DFT results

With HSE06, we obtain for L21 MnCo2Al a DOS within ~0.2 eV of E_F of 0.428 states/eV per atom, a DOS spin polarization near E_F of -39.14 % and a maximum local spin moment of 3.955 μ_B.
Calculations on wurtzite boron phosphide with HSE06 yield a calculated energy gap of 1.70 eV. As measured, BP (F-43m) has a band gap of 2.2 eV (powder, optical spectroscopy).
Calculations on Ga4NP2As (Amm2) with PBEsol yield a volume per atom of 18.3 Å³ per atom.
Calculations on Cd2Be2S3Se (#38) (at 2.5 GPa) with CAM-B3LYP yield a calculated energy gap of 5.37 eV.
With SOGGA11, we obtain for V3CuN (#221) (remark: without LO-TO splitting) a highest-frequency Γ mode without LO–TO splitting of 706 cm-1.
With r2SCAN+rVV10, we obtain for Mn3MoS8 (#166) a magnetic moment per atom of 0.92 μB per atom.
With r2SCAN+rVV10, we obtain for Cu3Co (#221) a DOS within ~0.4 eV of E_F of 0.474 states/eV per atom, a DOS spin polarization near E_F of -40.97 % and a maximum local spin moment of 1.798 μ_B.
Calculations on HfTaSnSe6 (#156) with r2SCAN yield a DOS within ~0.2 eV of E_F of 0.279 states/eV per atom.